## Li₆Ba₄TaNbN₈ (space group C2, monoclinic)
rMGGAC results
theoretical smallest valence-to-conduction band gap at the same k-point: 3.175 eV

## ZnAl₄As₄Te (space group R3m, rhombohedral)
r²SCAN0 results
theoretical smallest valence-to-conduction band gap at the same k-point: 3.143 eV

## Li₂PbSnS₂Se₂ (space group P2, monoclinic), ε_biax = +0.75% in the (001) plane
DFT-HSE06 results
theoretical smallest valence-to-conduction band gap at the same k-point: 2.843 eV
strain-induced change in total energy: 0.358 meV/atom
avg. in-plane stress (+ = tension): 0.395 GPa

## Cd₄ZnHgS₆ (space group P1, triclinic)
DFT-PBEsol results
theoretical smallest valence-to-conduction band gap at the same k-point: 0.808 eV

## C28H12F4N4O2S2 (space group P-1), at 1 GPa
PBEsol+D3 results
theoretical smallest valence-to-conduction band gap at the same k-point: 0.305 eV

## lanthanum zirconate (space group Fd3̄m, cubic)
optB88-vdW results
theoretical smallest valence-to-conduction band gap at the same k-point: 4.121 eV

## wurtzite-stannite CZGS (space group Pmn2₁, orthorhombic), under uniaxial strain of +0.8% in the [010] direction
DFT-PBEsol results
theoretical smallest valence-to-conduction band gap at the same k-point: 0.494 eV
expt.: unstrained Cu2ZnGeS4 (Pmn21): smallest direct gap 2.38 eV (300 K, electrolyte electroreflectance)

## KAg₃CdC₆N₆ (space group P312, trigonal), +1.5% biaxial strain in (0001), no Poisson relaxation
PBE0 results
theoretical smallest valence-to-conduction band gap at the same k-point: 4.415 eV

## CdAg2C2O6 (space group P-3)
DD-r²SCANH results
theoretical smallest valence-to-conduction band gap at the same k-point: 5.460 eV

## K₂Zn₂STeSe (space group Cm, monoclinic), cell parameters taken from K₂Cd₂STeSe
PBEsol0 results
theoretical smallest valence-to-conduction band gap at the same k-point: 2.959 eV

## Ba6SiGeO2 (space group I-42m)
mBEEF results
theoretical smallest valence-to-conduction band gap at the same k-point: 0.451 eV

## K2NiF4-type Ca2GeO4 (space group I4/mmm), +1.5% uniaxial strain along [110]
DFT-HSE06 results
theoretical smallest valence-to-conduction band gap at the same k-point: 5.553 eV
strain-induced change in total energy: 1.651 meV/atom
stress along the uniaxial loading direction (positive for tension): 3.216 GPa